| compound | space group | system | theory | remark | result | measured |
|---|---|---|---|---|---|---|
| rhombohedral Zn2AsF | No. 160 | P = 2 GPa | PBE | doubtful | length of lattice vector c 13.11 Å | - |
| chalcopyrite-type SnZnP2 | - | +2.4% biaxial strain parallel to (100) | PBEsol | - | length of lattice vector c 11.55 Å; ρ 4.480 g/cm³; average nearest-neighbor distance 2.421 Å; d_min(Sn–first shell) 2.535 Å; maximum distance from Sn to its first-shell neighbors 2.537 Å; ε_zz (z normal to the (100) plane) -2.487 % | unstrained SnZnP2 (I-42d): a = 5.65, c = 11.3 Å; unstrained SnZnP2 (chalcopyrite, I-42d): density = 4.527 g/cm³ (X-ray) |
| tetragonal Bi2PrO4I | No. 123 | uniaxial strain ε = +1% along [100] | PBEsol | - | length of lattice vector c 9.417 Å; ρ 8.382 g/cm³; average nearest-neighbor distance 2.444 Å; d_min(Bi–first shell) 2.252 Å; maximum distance from Bi to its first-shell neighbors 2.267 Å; avg. transverse strain ε_T -0.359 % | unstrained Bi2PrO4I (P4/mmm): a = 3.969, c = 9.619 Å (diffraction) |
| hexagonal Ba2CsAsCl2 | No. 187 | uniaxial strain ε = +0.75% along [11-20] | PBE | - | length of lattice vector c 12.62 Å; ρ 3.849 g/cm³; average nearest-neighbor distance 3.380 Å; d_min(Cs–first shell) 3.507 Å; maximum distance from Cs to its first-shell neighbors 3.508 Å; avg. transverse strain ε_T -0.211 % | - |
| β-Sn3N4 | - | +2% biaxial strain parallel to (11-20) | PBE | - | length of lattice vector c 3.541 Å; ρ 5.619 g/cm³; average nearest-neighbor distance 2.062 Å; d_min(Sn–first shell) 2.051 Å; maximum distance from Sn to its first-shell neighbors 2.088 Å; ε_zz (z normal to the (11-20) plane) -2.523 % | unstrained Sn3N4 (γ, spinel, Fd-3m): density = 7.42 g/cm³ |
| tetragonal ordered MgSn0.5Si0.5N2 | No. 82 | -0.75% biaxial strain parallel to (100) | PBE | - | length of lattice vector c 8.823 Å; ρ 4.216 g/cm³; average nearest-neighbor distance 1.893 Å; d_min(Si–first shell) 1.771 Å; maximum distance from Si to its first-shell neighbors 1.772 Å; ε_zz (z normal to the (100) plane) 0.736 % | - |
| tetragonal VCaBaO4 | No. 107 | +1.5% biaxial strain parallel to (100) | PBEsol | - | length of lattice vector c 12.89 Å; ρ 5.156 g/cm³; average nearest-neighbor distance 2.097 Å; d_min(Ca–first shell) 2.489 Å; maximum distance from Ca to its first-shell neighbors 2.757 Å; ε_zz (z normal to the (100) plane) -0.880 % | - |
| tetragonal NiCoSi4 | No. 123 | uniaxial strain ε = +1.5% along [100] | PBE | - | length of lattice vector c 5.318 Å; ρ 4.864 g/cm³; average nearest-neighbor distance 2.326 Å; d_min(Si–first shell) 2.318 Å; maximum distance from Si to its first-shell neighbors 2.717 Å; avg. transverse strain ε_T -0.396 % | - |
| α-cristobalite SiO2 | - | +2% biaxial strain parallel to (100) | PBEsol | - | length of lattice vector c 7.178 Å; ρ 2.135 g/cm³; average nearest-neighbor distance 1.619 Å; d_min(O–first shell) 1.618 Å; maximum distance from O to its first-shell neighbors 1.620 Å; ε_zz (z normal to the (100) plane) 0.245 % | unstrained SiO2 (cristobalite, P41212): density = 2.26 g/cm³ (X-ray density, phase in fly ash sintered at 1200 C, X-ray diffraction); unstrained SiO2 (low cristobalite, P43212): a = 4.97, c = 6.93 Å |
| HfS2 | P63mc | - | PBE+D3(BJ) | doubtful | length of lattice vector c 11.65 Å | - |
| Cs4MnAs2Cl12 | R-3m | +0.75% uniaxial strain along [1-100] | PBEsol | - | length of lattice vector c 35.42 Å; ρ 3.542 g/cm³; average nearest-neighbor distance 2.646 Å; d_min(Cl–first shell) 2.334 Å; maximum distance from Cl to its first-shell neighbors 2.734 Å; avg. transverse strain ε_T -0.170 % | - |
| tetragonal ordered Pb2AlTa0.5Nb0.5O6 | No. 139 | - | PBE | doubtful | length of lattice vector c 15.80 Å | - |
| monoclinic Nb2O5 | No. 12 | - | PBE | doubtful | length of lattice vector c 5.816 Å | - |
| tetragonal MgBe3O4 | No. 121 | -1% biaxial strain parallel to (100) | r²SCAN | - | length of lattice vector c 7.721 Å; ρ 3.052 g/cm³; average nearest-neighbor distance 1.687 Å; d_min(O–first shell) 1.648 Å; maximum distance from O to its first-shell neighbors 1.686 Å; ε_zz (z normal to the (100) plane) 0.966 % | - |
| tetragonal Hf2CN | No. 123 | +3% biaxial strain parallel to (100) | PBE | - | length of lattice vector c 4.727 Å; ρ 12.57 g/cm³; average nearest-neighbor distance 2.314 Å; d_min(C–first shell) 2.314 Å; maximum distance from C to its first-shell neighbors 2.363 Å; ε_zz (z normal to the (100) plane) -1.440 % | - |
| tetragonal ordered W0.5Mo0.5O3 | No. 99 | - | LDA | - | length of lattice vector c 3.904 Å; ρ 5.727 g/cm³ | - |
| rhombohedral NbHf6C4N3 | No. 160 | -1% biaxial strain parallel to (11-20) | r²SCAN | - | length of lattice vector c 54.71 Å; ρ 12.57 g/cm³; average nearest-neighbor distance 2.244 Å; d_min(Hf–first shell) 2.193 Å; maximum distance from Hf to its first-shell neighbors 2.344 Å; ε_zz (z normal to the (11-20) plane) 0.565 % | - |
| Mn3Cu3ZnAl5 | P4mm | +1.6% uniaxial strain along [100] | PBEsol | - | length of lattice vector c 19.54 Å; ρ 6.031 g/cm³; average nearest-neighbor distance 2.554 Å; d_min(Mn–first shell) 2.543 Å; maximum distance from Mn to its first-shell neighbors 2.819 Å; avg. transverse strain ε_T -0.606 % | - |
| rhombohedral YKS2 | No. 166 | uniaxial strain ε = +0.5% along [11-20] | r²SCAN | - | length of lattice vector c 21.92 Å; ρ 3.075 g/cm³; average nearest-neighbor distance 2.870 Å; d_min(K–first shell) 3.190 Å; maximum distance from K to its first-shell neighbors 3.193 Å; avg. transverse strain ε_T -0.122 % | unstrained YKS2 (R-3m): c = 21.884 Å (X-ray diffraction) |
| tetragonal Co4Fe | No. 139 | uniaxial strain ε = -2% along [100] | PBEsol | - | length of lattice vector c 17.75 Å; ρ 9.271 g/cm³; average nearest-neighbor distance 2.403 Å; d_min(Co–first shell) 2.403 Å; maximum distance from Co to its first-shell neighbors 2.513 Å; avg. transverse strain ε_T 0.532 % | - |
| sudburyite (PdSb) | No. 194 | +1.5% biaxial strain parallel to (10-10) | PBE | - | length of lattice vector c 5.776 Å; ρ 8.888 g/cm³; average nearest-neighbor distance 2.780 Å; d_min(Sb–first shell) 2.780 Å; maximum distance from Sb to its first-shell neighbors 2.791 Å; ε_zz (z normal to the (10-10) plane) -1.895 % | unstrained PdSb (B8_1 (NiAs type), P63/mmc): a = 4.078, c = 5.592 Å; unstrained PdSb (sudburyite, P63/mmc): density = 9.41 g/cm³ (X-ray density) |
| HfZrS4 | I-4m2 | - | PBEsol | doubtful | length of lattice vector c 10.85 Å | - |
| NaLiTaNbO6 | R3 | +1.5% biaxial strain in the (11-20) plane | PBE | - | length of lattice vector c 14.16 Å; ρ 5.526 g/cm³; average nearest-neighbor distance 1.970 Å; d_min(Li–first shell) 2.131 Å; maximum distance from Li to its first-shell neighbors 2.467 Å; ε_zz (z normal to the (11-20) plane) -0.736 % | - |
| Cu2CN2 | I4/mmm | -1.5% biaxial strain in the (100) plane | PBEsol | - | length of lattice vector c 9.199 Å; ρ 4.718 g/cm³; average nearest-neighbor distance 1.573 Å; d_min(N–first shell) 1.241 Å; maximum distance from N to its first-shell neighbors 1.241 Å; ε_zz (z normal to the (100) plane) 1.929 % | - |